Computed values

crystal	space group	system	expt.	theory	remark	result
Sc2GaN3	No. 12	-1% uniaxial strain along [100]	-	DFT-PBE	-	volume 10.9 Å³/atom
ZrCSi2Te8	P3m1	-	-	PET-OMAD-S (machine-learned potential)	doubtful: it includes the strain energy of another functional's geometry	formation energy 0.60 eV/atom
alpha-Ti3C2Al	-	-	density = 4.21 g/cm³, a = 3.075, c = 18.578 Å	DFT-PBE	-	density 4.224 g/cm³; mean distance to the nearest neighbour 2.234 Å; lattice constant a 3.078 Å; lattice constant c 18.65 Å; mean distance from the Al site to its 6 nearest neighbours 2.903 Å
ordered In0.5Ga0.5Sb0.75P0.25	No. 160	-	-	DFT-PBE	-	volume 30.8 Å³/atom
PtZnO2	No. 129	-1.5% biaxial strain in the (001) plane	-	rev-vdW-DF2	-	strain normal to the (001) plane 1.234 %
In2Ga2SSe3	P3m1	-	-	PET-MAD-S 1.6+D3(BJ) (machine-learned potential)	-	volume 25.9 Å³/atom
MnCoSn2O6	No. 146	+3% biaxial strain in the (0001) plane	-	CHGNet 0.3.0 (machine-learned potential)	not the ground state	energy relative to the unstrained cell 12.06 meV/atom; mean in-plane stress, positive in tension 5.476 GPa
InAlO3	No. 167	-	-	DFT-PBE	-	formation energy -2.16 eV/atom
ordered In0.5Ga0.25Al0.25P	No. 115	-	-	DFT-r2SCAN	-	volume 22.9 Å³/atom
LiNbO2	P63/mmc	-2% biaxial strain in the (11-20) plane	-	DFT-r2SCAN	-	calculated smallest direct gap 1.669 eV
hexagonal molybdenum ditelluride	-	-	band gap = 0.88 eV (2H, 300 K, infrared measurement at ambient conditions)	GW (G0W0@PBE)	-	calculated band gap 0.97 eV
LaTeCl	No. 129	-3.6% uniaxial strain along [110], other dimensions held	-	PET-OMat-S (machine-learned potential)	-	energy relative to the unstrained cell 13.09 meV/atom; uniaxial stress, positive in tension -4.299 GPa
InGa2YN4	No. 156	-	-	PW91	doubtful: it includes the strain energy of another functional's geometry	formation energy -0.45 eV/atom
ordered W0.5Mo0.5S2	No. 6	-	W0.5Mo0.5S2 (alloy, P63/mmc): smallest direct gap = 1.92 eV (80 K, reflectance)	GFN1-xTB (tight binding)	-	calculated smallest direct gap 1.759 eV
CuBiTe2	R3m	-	CuBiTe2 (phase not stated): formation enthalpy = -61.3 kJ/mol (298 K, EMF)	DFT-PBEsol	-	formation energy 0.06 eV/atom
Li2PdH4	I4/mmm	-	-	DFT-PBE	-	elastic constant C13 3.94 GPa; elastic constant C33 65.00 GPa; elastic constant C44 4.19 GPa; Poisson's ratio (Hill average) 0.303
cubic perovskite cesium magnesium fluoride	-	-3% uniaxial strain along [111]	-	DFT-PBE	-	mean electron effective mass 0.44 m_e
Ag2I3	No. 167	-	-	DFT-PBEsol	-	formation energy -0.30 eV/atom
ordered GaP0.25As0.5Sb0.25	No. 1	P1 order with 80% unlike pairs	-	PET-OMat-S (machine-learned potential)	-	energy relative to the Cm order -2.260 meV/atom
GeSnO3	No. 38	-	-	DFT-PBE	-	lowest optical phonon at the zone centre (negative if imaginary) -219.2 cm⁻¹
Ba2SrTi3O9	No. 38	-	-	DFT-PBEsol	-	lattice constant a 3.940 Å; lattice constant b 5.626 Å; lattice constant c 16.90 Å; density 5.760 g/cm³; mean distance to the nearest neighbour 2.068 Å
HfTa	No. 65	-	-	LDA+SOC	-	density of states at the Fermi level 1.664 states/eV per atom; mean Fermi velocity 4.163 10⁵ m/s
Sr2OCl2	No. 65	at 6 GPa	-	DFT-PBEsol	-	mean electron effective mass 0.58 m_e
ordered Cd0.375Zn0.625	No. 25	-	-	AM05	-	density of states within about 0.2 eV of the Fermi level 0.257 states/eV per atom